DFT (PBEsol) run on thorutite (thorium titanate), under uniaxial strain of +3% in the [001] direction finished: harmonic mean of the directional hole effective masses = 1.363 m_e, strain energy per atom = 7.737 meV/atom, uniaxial tensile stress (negative in compression) = 6.331 GPa
DFT (PBE) run on SnGe3 (R3m), under uniaxial strain of +1% in the [0001] direction finished: mean atomic volume = 27 Å³/atom
DFT (PBE) run on LaCeNiO4 (I4mm) (remark: doubtful) finished: electronic DOS in a window of about ±0.2 eV centered on the Fermi energy = 0.918 states/eV per atom, largest local magnetic moment (spin contribution) = 0.001 μ_B, spin polarization near the Fermi level = 81.51 %
DFT (PBE) run on In3ScN4 (Pc), same cell size and shape as In3AlN4 finished: CBM effective mass = 0.19 m_e
PET-MAD-S 1.6 (machine-learned potential) run on InAlO3 (R32), (0001)-plane biaxial strain: -4.5% finished: mean atomic volume = 10 Å³/atom
r2SCAN meta-GGA run on 4H-zinc sulfide, P63mc symmetry prior to optimization finished: mean atomic volume = 20 Å³/atom [experimental value: volume 19.81 Å³/atom (4-layer polytype, diffraction)]
DFT (PBE) run on SrRuO3 (I4/mcm), +3% uniaxial strain along [110], other dimensions held finished: electronic DOS in a window of about ±0.2 eV centered on the Fermi energy = 0.459 states/eV per atom, spin polarization near the Fermi level = -36.87 %, largest local magnetic moment (spin contribution) = 1.338 μ_B, uniaxial tensile stress (negative in compression) = 7.457 GPa [experimental value: unstrained SrRuO3 (perovskite, Pnma): ordered moment 1.4 μB (for Ru, neutron diffraction)]
DFT (PBEsol) run on PdPb2 (I4/mcm) finished: electronic DOS in a window of about ±0.2 eV centered on the Fermi energy = 0.490 states/eV per atom, melting point = 762.5 K [experimental value: melting point 735 K]
DFT-LDA run on PtAg2Au3 (P4mm), same cell size and shape as PtAg2Cu3 finished: average nearest-neighbor distance = 2.597 Å, average first-shell bond length around the Au site = 2.716 Å
DFT (PBEsol) run on ilmenite-type MnSnO3 (R-3), +0.75% uniaxial strain along [1-100] finished: net magnetic moment μ = 0.0 μB per atom
PET-OMat-S (machine-learned potential) run on Fe2Pt3Ni3 (P-4m2) finished: lowest Γ-point phonon frequency excluding acoustic modes (imaginary reported as negative) = 87.10 cm-1
DFT (PBEsol) run on HZO (HfZrO4) (P-4m2) finished: cell length a = 3.573 Å, lattice parameter c = 5.153 Å, theoretical density = 8.422 g/cc, average nearest-neighbor distance = 2.072 Å